Computed values

## HfZrSO [P3m1]
PBEsol results
remark: without LO-TO splitting
highest Γ-point phonon frequency: 368 cm^-1

## In2SeS [P3m1], at 6 GPa
WC results
computed band gap: 0.67 eV

## B$_2$NP [R3m], +0.8% equibiaxial strain in (11$\bar{2}$0)
LDA results
volume: 8.6 Å³/atom

## MnB$_2$ [P6/mmm], -3% equibiaxial strain in (0001)
SevenNet-l3i5 (machine-learned potential) results
volume: 7.4 Å³/atom
measured: unstrained MnB2 (P6/mmm): volume 7.92 Å³/atom (diffraction)